Simulation summary

Mn5NbO12 (space group C2/m) / r2SCAN meta-GGA / heat of formation -2.2 eV atom⁻¹
hexagonal GdMgPd (space group P-62m, No. 189) / DFT (PBE) / bulk modulus 66 GPa
rhombohedral RhO3 (space group R-3c, No. 167) / r2SCAN meta-GGA / density ρ 6.13 g/cm3 / formation energy ΔEcp relative to the most competing phases 394 meV/atom / cohesive energy Ec 3.82 eV atom⁻¹ / Fermi-level density of states 0.40 per eV per atom
Fe2AlB2 (space group Cmmm) / r2SCAN meta-GGA / density ρ 5.88 g/cm3 / formation energy ΔEcp relative to the most competing phases -62 meV/atom / cohesive energy Ec 5.37 eV atom⁻¹ / Fermi-level density of states 0.13 per eV per atom
monoclinic CsTaO3 (space group C2/m, No. 12) / r2SCAN meta-GGA / G 27 GPa / modulus of elasticity in tension 71 GPa
Rb2K3PuCl8 (space group C2/m) / r²SCAN+rVV10 (remark: the magnetic order is undecided) / magnetic moment 0.4 μ_B/atom
tetragonal AlMoO(PO4)2 (space group P4/ncc, No. 130) / r²SCAN+U / V/N 13 Å3/atom [experimental value: volume = 12.96 Å³/atom (diffraction)]
monoclinic TlAuSe (space group C2/m, No. 12) / r²SCAN+rVV10 / V/N 28 Å3/atom
tetragonal Sr3Mn4Ni2P6 (space group I4/mmm, No. 139) / r2SCAN meta-GGA / magnetic moment 0.0 μ_B/atom
orthorhombic USbO5 (space group Pmma, No. 51) / DFT (PBE) / heat of formation -2.2 eV atom⁻¹
rhombohedral Ba4LaSbTe4 (space group R3m, No. 160), start: r²SCAN / G0W0 from r²SCAN / lowest direct QP gap from one-shot GW starting from r2SCAN 1.88 eV / Eg,dir − Eg (G0W0 on r2SCAN) 0.26 eV
monoclinic W2Mo2O11Cl2 (space group C2, No. 5) / r²SCAN+rVV10 / density ρ 5.08 g/cm3 / cohesive energy Ec 5.73 eV atom⁻¹